As measured, ZrO2 (P42/nmc) has a static permittivity of 26 (tetragonal, ceramic, 298 K, at 100 kHz). ZrO2 (space group P42/nmc) was studied in LDA, where its total (electronic + ionic) dielectric constant equals 39.0.
Within LDA, ZrPCl (space group P3m1, trigonal) is found to have a total (electronic + ionic) dielectric constant of 21.3.
When unstrained BaZrO3 (cubic perovskite, Pm-3m) is measured, the static permittivity is 43. cubic barium zirconate (space group Pm-3m, cubic) ((110)-plane biaxial strain: +1%) was studied in GGA-PBEsol (remark: doubtful), where its total (electronic + ionic) dielectric constant equals 67.1.
InAl2B2N5 (space group R3m) was studied in GGA-PBEsol (remark: doubtful), where its total (electronic + ionic) dielectric constant equals 13.9.
CaLa2TiO6 (space group R-3) was studied in GGA-PBE, where its total (electronic + ionic) dielectric constant equals 121.6.
BeZn3S4 (space group P3m1) was studied in GGA-PBEsol, where its total (electronic + ionic) dielectric constant equals 8.5.
When unstrained KF (Fm-3m) is measured, the static permittivity is 5.46. potassium fluoride (space group Fm-3m, cubic) (uniaxial strain ∥ [001]: -2%) was studied in GGA-PBEsol, where its total (electronic + ionic) dielectric constant equals 5.9.
Within GGA-PBE, KSrCO₃F (space group P-6m2, hexagonal) ((11-20)-plane biaxial strain: +1%) is found to have a total (electronic + ionic) dielectric constant of 11.9.
Within GGA-PBEsol, zirconium germanate (space group I-4m2, tetragonal) (at 6 gigapascals) is found to have a total (electronic + ionic) dielectric constant of 12.2.
In experiments on unstrained MgF2 (P42/mnm), the static permittivity is 5.5. rutile magnesium fluoride ((001)-plane biaxial strain: -1%) was studied in GGA-PBEsol, where its total (electronic + ionic) dielectric constant equals 5.3.
gallium aluminum nitride (Ga₂AlN₃) (space group P3m1, trigonal) (uniaxial strain ∥ [0001]: +2.4%) was studied in GGA-PBEsol, where its total (electronic + ionic) dielectric constant equals 9.9.
Within GGA-PBEsol, indium gallium oxide (InGaO₃) (space group R3c, rhombohedral) (under biaxial strain of +3% in the (0001) plane, other dimensions fixed) (remark: doubtful) is found to have a total (electronic + ionic) dielectric constant of 18.8.
Within GGA-PBE, yttrium indium nitride (Y₂InN₃) (space group P-3m1, trigonal) (remark: doubtful) is found to have a total (electronic + ionic) dielectric constant of 47.0.
In the lab, unstrained GeO2 (P42/mnm) shows a static permittivity of 14.5 (single crystal, in the basal plane, infrared reflectance). α-quartz germanium dioxide (space group P3₂21, trigonal) (uniaxial strain ∥ [1-100]: -1.5%) was studied in GGA-PBEsol, where its total (electronic + ionic) dielectric constant equals 6.4.
gallium aluminum arsenide (GaAlAs₂) (space group R3m, rhombohedral) was studied in GGA-PBEsol (remark: doubtful), where its total (electronic + ionic) dielectric constant equals 13.8.
Within GGA-PBE, GeSiO4 (space group Cmmm) (+1% uniaxial strain along [100]) is found to have a total (electronic + ionic) dielectric constant of 13.9.
Within GGA-PBEsol, NaGaSe2 (space group I-42d) is found to have a total (electronic + ionic) dielectric constant of 9.5.
Measurements on unstrained ZnS (phase not stated) find a static permittivity of 8.3 (bulk value). Within GGA-PBE, wurtzite ZnS (space group P63mc) (+1% uniaxial strain along [0001], other dimensions held) is found to have a total (electronic + ionic) dielectric constant of 9.4.
Experiment gives unstrained AlN (P63mc) a static permittivity of 8.9 (at 1 GHz). Within GGA-PBE, w-aluminum nitride (uniaxial strain ∥ [11-20]: -0.75%) is found to have a total (electronic + ionic) dielectric constant of 8.7.
Within PBE+D3(BJ), lithium copper bromide (LiCuBr₂) (space group P-4m2, tetragonal) is found to have a total (electronic + ionic) dielectric constant of 5.9.
Within GGA-PBEsol, vacancy-ordered double perovskite cesium tellurium chloride is found to have a total (electronic + ionic) dielectric constant of 7.6.
Al₅P₃As₂ (space group I-4m2, tetragonal) ((110)-plane biaxial strain: -2.25%) was studied in r²SCAN, where its total (electronic + ionic) dielectric constant equals 9.7.
As measured, unstrained SiC (phase not stated, 6-layer polytype) has a static permittivity of 9.7 (given for both 3C and 6H polytypes). Within GGA-PBEsol, wurtzite silicon carbide (shear strain of +3.38% between the [0001] and [1-100] directions) is found to have a total (electronic + ionic) dielectric constant of 10.7.
Within PBE+D3(BJ), WSSe (space group P-3m1, trigonal) ((0001)-plane biaxial strain: +3%) is found to have a total (electronic + ionic) dielectric constant of 12.9.